DFT results

DFT (PBE) gives hexagonal KBa2Cu3As3 in #189 an average volume per atom of 25.3 Å³/atom.

r2SCAN+D3 gives Sb2(NH3)NHCl12 in P1 a formation energy from the elements of -0.60 eV/atom.

DFT (PBE) predicts that tetragonal TiSiSb in #129 has a total magnetic moment per atom of 0.00 μB/atom.

r2SCAN+U gives monoclinic NiAcF6 in #12 a formation energy from the elements of -3.22 eV/atom.

rev-vdW-DF2 predicts that tetragonal Th2N2Te in #139 has an average volume per atom of 21.8 Å³/atom. Experiment gives it a volume of 21.81 Å³/atom (diffraction).

r2SCAN+U+rVV10 predicts that monoclinic CrCl2 in #12 has a formation energy from the elements of -1.35 eV/atom. In experiments on CrCl2 (orthorhombic, Pnnm), the formation enthalpy is -395.4 kJ/mol (298 K).

vdW-DF3-opt2 predicts that tetragonal HoAu4Zn2 in #139 has a density of 14.32 g/cm^3, an energy relative to competing phases of -3 meV atom⁻¹ and an electronic DOS g(E_F) of 0.42 per eV per atom.

a constant relaxation time in r2SCAN with spin-orbit coupling gives tetragonal KAgTe in #129 (temperature: 300, doping: 20) a Seebeck coefficient at 300 K and an electron concentration of 10²⁰ cm⁻³ in the constant relaxation time approximation of -29 μV K⁻¹ and a constant-relaxation-time thermoelectric power for 10²⁰ holes/cm³ at 300 K of 114 μV K⁻¹.

r2SCAN+D4 predicts that orthorhombic Sb2O3 in #45 has a density of 5.83 g/cm^3 and an energy relative to competing phases of 22 meV atom⁻¹. In the lab, Sb2O3 (phase not stated) shows a density of 5.5 g/cm³ (specific gravity, commercial pigment or extender grade).

rev-vdW-DF2 gives hexagonal ScBC in #194 a density of 4.23 g/cm^3, an energy relative to competing phases of -11 meV atom⁻¹ and an electronic DOS g(E_F) of 0.11 per eV per atom.

r2SCAN meta-GGA gives HfOs2 Laves phase a total magnetic moment per atom of 0.00 μB/atom.

r2SCAN+rVV10 gives monoclinic Li2TcBr6 in #12 a total magnetic moment per atom of 0.00 μB/atom.

r2SCAN meta-GGA gives rhombohedral TaMo2C2 in #166 a formation energy from the elements of -0.29 eV/atom.

DFT (PBE) gives tetragonal Sc2Ir5GeB2 in #127 a theoretical E_g of 0.00 eV.

r2SCAN+U predicts that monoclinic MgMn2FeO4 in #7 has a formation energy from the elements of -2.10 eV/atom.

r2SCAN meta-GGA gives K2Au4S3 in I-42m a density of 6.59 g/cm^3, an energy relative to competing phases of 46 meV atom⁻¹ and an atomisation energy per atom of 3.29 eV/atom.